Formula & Symmetry & System & Theory & Result & measured \\
\hline
RbAg$_4$In$_6$ & P$\bar{6}$m2, #187 & 8 GPa & DFT-r2SCAN & lattice constant a 7.897 Å; lattice constant c 4.406 Å; density 8.415 g/cm³; mean distance to the nearest neighbour 2.837 Å; shortest distance from In to its first shell of neighbours 2.758 Å; longest distance from In to its first shell of neighbours 3.497 Å & - \\
BiGaO3 & R3c & -1.5% biaxial strain in the (0001) plane & DFT-PBEsol & lattice constant a 5.442 Å; lattice constant c 13.81 Å; density 9.192 g/cm³; mean distance to the nearest neighbour 2.004 Å; shortest distance from Bi to its first shell of neighbours 2.317 Å; longest distance from Bi to its first shell of neighbours 2.440 Å & - \\
quartz-type BPO$_4$ & P3$_1$21, #152 & (0001) plane strained biaxially by +2% & DFT-PBEsol & lattice constant a 4.583 Å; lattice constant c 9.896 Å; density 2.927 g/cm³; mean distance to the nearest neighbour 1.479 Å; shortest distance from B to its first shell of neighbours 1.468 Å; longest distance from B to its first shell of neighbours 1.469 Å & BPO4 (high-pressure trigonal, quartz form, P3121): density = 3.05 g/cm³ (experimental density); BPO4 (low-quartz, P3121): a = 4.47, c = 9.93 Å (prepared under high pressure) \\
Sr$_5$V$_4$O$_{15}$ & P$\bar{3}$m1, #164 & - & PBE+U & lattice constant a 5.496 Å; lattice constant c 11.29 Å & - \\
TiTaAlC & P$\bar{3}$m1, #164 & P$\bar{3}$m1 site ordering, fraction of unlike pairs = 0% & DFT-PBE & lattice constant a 3.079 Å; lattice constant c 13.86 Å; density 7.813 g/cm³; mean distance to the nearest neighbour 2.329 Å & - \\
Li$_8$SiGeO$_8$ & Amm2, #38 & +0.8% strain applied along the [010] axis & DFT-PBEsol & lattice constant a 5.949 Å; lattice constant b 7.729 Å; lattice constant c 7.297 Å; density 2.813 g/cm³; mean distance to the nearest neighbour 1.811 Å; shortest distance from Si to its first shell of neighbours 1.652 Å & - \\
costibite CoSbS & - & - & DFT-PBEsol & lattice constant a 3.583 Å; lattice constant b 4.787 Å; lattice constant c 5.755 Å; density 7.158 g/cm³; mean distance to the nearest neighbour 2.316 Å; shortest distance from Sb to its first shell of neighbours 2.455 Å & a = 3.608, b = 4.873, c = 5.852 Å (diffraction, on the paper's own axes), density = 6.89 g/cm³ (costibite, calculated from cell, X-ray) \\
Si$_8$GeCSn$_6$ & Cm, #8 & +2.4% strain applied along the [001] axis & DFT-PBE & lattice constant a 14.23 Å; lattice constant b 8.203 Å; lattice constant c 8.229 Å; density 4.317 g/cm³; mean distance to the nearest neighbour 2.375 Å; shortest distance from C to its first shell of neighbours 2.016 Å & - \\
Ga$_4$TeSe$_2$S & P3m1, #156 & P3m1 site ordering, fraction of unlike pairs = 0% & PBE+D3(BJ) & lattice constant a 3.816 Å; lattice constant c 15.99 Å; density 4.911 g/cm³; mean distance to the nearest neighbour 2.472 Å & - \\
PdNiSi$_2$ & Pmc2$_1$, #26 & +1% strain applied along the [001] axis & DFT-PBEsol & lattice constant a 3.355 Å; lattice constant b 5.837 Å; lattice constant c 5.400 Å; density 6.950 g/cm³; mean distance to the nearest neighbour 2.328 Å; shortest distance from Pd to its first shell of neighbours 2.399 Å & - \\
LaLuO3 & C2/m & -1.5% uniaxial strain along [010] & DFT-PBE & lattice constant a 13.55 Å; lattice constant b 3.783 Å; lattice constant c 6.494 Å; density 8.131 g/cm³; mean distance to the nearest neighbour 2.257 Å; shortest distance from Lu to its first shell of neighbours 2.102 Å & - \\
WTi$_2$VO$_8$ & Pmmm, #47 & -0.5% strain applied along the [100] axis & DFT-PBE & lattice constant a 2.909 Å; lattice constant b 6.608 Å; lattice constant c 6.736 Å; density 5.879 g/cm³; mean distance to the nearest neighbour 1.967 Å; shortest distance from O to its first shell of neighbours 1.949 Å & - \\